Simulation summary

Q: What does hybrid DFT (HSE06) give for scheelite hafnium germanate?
A: The calculated least direct gap is 6.31 eV.

Task: estimate the diffusion Monte Carlo on cohesion (with LDA's fixed nodes, against r²SCAN+rVV10) result for Li2C6H4O8S2·4H2O (space group P-1).
Answer: correction by diffusion Monte Carlo to the cohesive energy -0.06 eV per atom

Q: What does DFT (r2SCAN) give for ZnAlON (space group Pmn2₁, no. 31)?
A: The formation energy is -1.69 eV/atom.

Q: What does DFT (r2SCAN) give for the (001) facet of cesium calcium phosphate (space group P2₁/m, no. 11)?
A: The ionization energy is 4.23 eV.

Q: What does derived from the RPA on formation and cohesion (on r²SCAN's orbitals) give for the lead cadmium fluoride PbCdF₆ (space group R-3, no. 148)?
A: The formation energy per F atom by the RPA is -2.78 eV.

Q: What does r²SCAN+rVV10 give for the beryllium indium telluride BeIn₂Te₄ (space group I-4, no. 82)?
A: The volume is 31.6 Å³/atom.

Q: What does DFT (r2SCAN) give for Na₂H(BH₄) (space group Cm, no. 8)?
A: The volume is 10.8 Å³/atom.

Q: What does DFT (r2SCAN) give for ZrIrBi intermetallic (space group F-43m, no. 216)?
A: The net magnetic moment is 0.00 μB/atom.

Task: estimate the DFT (r2SCAN) result for the iron cobalt germanide Fe₅Co₄Ge (space group R-3m, no. 166).
Answer: density 8.52 g/cm³, energy above competing phases 8 meV/atom, cohesive energy 4.79 eV/atom and states at Fermi level 0.24 per eV per atom

Measurements on Ca4IrO6 (R-3c) find a volume of 12.59 Å³/atom (293 K, diffraction).
Q: What does DFT (r2SCAN) give for Ca4IrO6 (space group R-3c)?
A: The volume is 12.7 Å³/atom.

Measurements on Cu2SiS3 (Cmc21) find a density of 3.81 g/cm³ (high-temperature form).
Q: What does DFT (r2SCAN) give for Cu₂SiS₃ (space group Cmc2₁, no. 36)?
A: The density is 3.99 g/cm³, the energy above competing phases is 8 meV/atom and the cohesive energy is 4.10 eV/atom.

Task: estimate the spin-polarised G0W0@r²SCAN result for monoclinic nickel(II) tungstate (start: r²SCAN).
Answer: margin from the conduction edge up to the lowest empty d level by G0W0 from r2SCAN 0.00 eV

Task: estimate the r²SCAN+DMFT at 600 K result for defect chalcopyrite manganese thiogallate.
Answer: magnetic ions' share of the states at the poorer edge of the gap by DMFT, taken as 0 if there is no gap or a wide band sets it 22 %

Task: estimate the DFT (r2SCAN) result for the (100) facet of niobium cobalt silicide Nb₄CoSi (space group P4/mcc, no. 124) (spin-unpolarized).
Answer: surface energy 2.80 J/m2

Q: What does the RPA on the rivals' mixture (on r²SCAN's orbitals) give for SbSe2 (space group C2/m)?
A: The energy above the rivals' mixture by the RPA is -6 meV per atom.

Task: estimate the DFT (r2SCAN) result for the potassium iron aluminum hydride KFeAlH₆ (space group P312, no. 149).
Answer: net magnetic moment 0.00 μB/atom

Q: What does DFT (r2SCAN) give for the strontium tantalum oxide Sr₃Ta₄O₁₂ (space group Im-3, no. 204)?
A: The net magnetic moment is 0.00 μB/atom.

Task: estimate the the RPA on a reaction (on r²SCAN's orbitals, with some energies from r²SCAN) result for the nickel chromium sulfide Ni₂CrS₄ (space group Imma, no. 74) (remark: from its rivals).
Answer: mean voltage with Li down to 0.05 V by the RPA 1.80 V

Task: estimate the r²SCAN+rVV10 result for CS₂O₃F₂ (space group P3₁21, no. 152).
Answer: formation energy -0.96 eV/atom

Task: estimate the DFT (r2SCAN) result for Zr2CuAs (space group P21/m).
Answer: density 7.39 g/cm³, energy above competing phases 17 meV/atom, cohesive energy 5.34 eV/atom and states at Fermi level 0.66 per eV per atom

Experiment gives CoSbS (Pbca) a band gap of 0.69 eV (thermal gap from high-temperature resistivity, Arrhenius fit of resistivity).
Q: What does hybrid DFT (HSE06) give for cobalt antimony sulfide (space group P2₁3, no. 198)?
A: The calculated band gap is 1.40 eV.

Task: estimate the DFT (r2SCAN) result for Th₆Mn₂₃ intermetallic (space group Fm-3m, no. 225).
Answer: shear modulus 52 GPa and Young's modulus 125 GPa

Experiment gives YCo3B2 (P6/mmm) a volume of 11.11 Å³/atom (diffraction).
Task: estimate the DFT (r2SCAN) result for YCo3B2 (space group P6/mmm).
Answer: volume 10.7 Å³/atom

Task: estimate the r²SCAN+rVV10 result for anti-Ruddlesden–Popper Ca4As2O (space group I4/mmm).
Answer: density 3.46 g/cm³, energy above competing phases -54 meV/atom and cohesive energy 4.53 eV/atom